First-principles data

compound; space group; system; method; remark; result; experiment
InZnLa2; P4/mmm; (1 1 0) surface, 10.6 Å film; rev-vdW-DF2; doubtful: it includes the strain energy of another functional's geometry; surface energy 0.92 J/m²; -
Te; Pm-3m; -; r²SCAN; -; density of states within about 0.4 eV of the Fermi level 0.570 states/eV per atom; -
Y3Sb2S; P-3m1; (10-10) surface, 3.6 Å film; r²SCAN; -; "mean distance to the nearest neighbour 2.836 Å; distance between the film's outermost nuclei 3.883 Å; shortest distance between two atoms 2.770 Å"; -
GaNaGeS4; I-4; Ge-site Fe, 1 in 4; HSE06; -; "calculated widest gap near the Fermi level 1.243 eV; calculated gap between filled and empty levels 1.243 eV; net spin moment of the cell 4 μB; largest spin moment on one atom 3.439 μB"; -
Mo3N2; R-3m; N-site O, 1 in 14; r²SCAN; -; "lattice constant a 2.853 Å; lattice constant c 23.90 Å; mean distance from the doped site to its 6 nearest neighbours 2.241 Å; change in volume per atom 0.209 %"; -
SrRh2Ga2; P4/nmm; (100) surface, 4.3 Å film; PBEsol; doubtful; density of states within about 0.2 eV of the Fermi level 0.416 states/eV per atom; -
Pd6SiSb2; P-62m; (10-10) surface, 12.1 Å film; LDA; doubtful: it includes the strain energy of another functional's geometry; surface energy 1.17 J/m²; -
Y3AsSb2; Fmmm; -; r²SCAN; -; bulk modulus 68 GPa; -
WNbS2Te2; -; neutral S-on-Te antisite (next to 2 Nb and 1 W) in a sheet, 36-atom cell; HSE06; -; density of states within about 0.4 eV of the Fermi level 0.328 states/eV per atom; -
Pb5SSe3Te; Cm; -; HISS; -; calculated band gap 1.00 eV; -
NiCo5Fe6; P-3m1; -; r²SCAN; without LO-TO splitting; highest zone-center phonon frequency 281 cm⁻¹; -
Hf2Zr2S7Se; Cm; sheet, 1 layer; v2-sregTM; -; electron affinity 5.21 eV; -
B2NP; P-4m2; (100) surface, 4.3 Å film; LDA; doubtful; work function 5.95 eV; -
Ni4CuAl5; P4/mmm; (110) surface, 8.2 Å film; optB88-vdW; doubtful: it includes the strain energy of another functional's geometry; surface energy 1.58 J/m²; -
Al2AuZr2; P4/mbm; -; PET-OMat-S (machine-learned potential); -; "shear modulus (Hill average) 77.34 GPa; Young's modulus (Hill average) 188.0 GPa; elastic constant C11 201.8 GPa; elastic constant C12 77.20 GPa; elastic constant C13 66.94 GPa; elastic constant C33 170.4 GPa"; -
Cu3Ni3Co; Cm; -; PBEsol+DMFT; -; "largest lasting moment of a d shell in the paramagnet 0.940 μB; largest instantaneous moment of a d shell 1.641 μB; mass enhancement of the quasiparticles 2.262"; -
OsTe2; Pnnm; (0 1 0) surface, 16.0 Å film; LDA; -; calculated band gap 0.00 eV; -
FeRbS2O8; P-3; neutral O monovacancy (2-fold site), 36-atom cell; HSE06; not the ground state; "mean outward shift of the defect site's first shell of neighbours -0.327 Å; largest shift of a host atom 0.530 Å"; -
Y3La2SbO8I2; I4mm; -; PBEsol; -; volume 18.3 Å³ per atom; -
UNa2I6; R-3; -; LDA+U; doubtful: the run may have ended in a false, metastable or unconverged electronic or spin state; largest spin moment on one atom 2.311 μB; -
CdSrCs2As2; P-4m2; -; r²SCAN; -; "elastic constant C44 7.62 GPa; Poisson's ratio (Hill average) 0.280; longitudinal speed of sound in a polycrystal 2.809 km/s; transverse speed of sound in a polycrystal 1.553 km/s; elastic Debye temperature 155.9 K"; -
CuPt6W; P4/mmm; Cu-site Ag, 1 in 4; r2SCAN+rVV10; -; substitution energy 0.44 eV; -
NiAs-type ZrTe; -; -; PET-OMat-S (machine-learned potential); -; volume 24.1 Å³ per atom; volume 22.75 Å³/atom (diffraction)
RuZr5; P4/mmm; neutral Zr monovacancy (site 2 of 3), 24-atom cell, Zr-rich; r2SCAN-L; doubtful: it includes the strain energy of another functional's geometry; formation energy 3.03 eV; -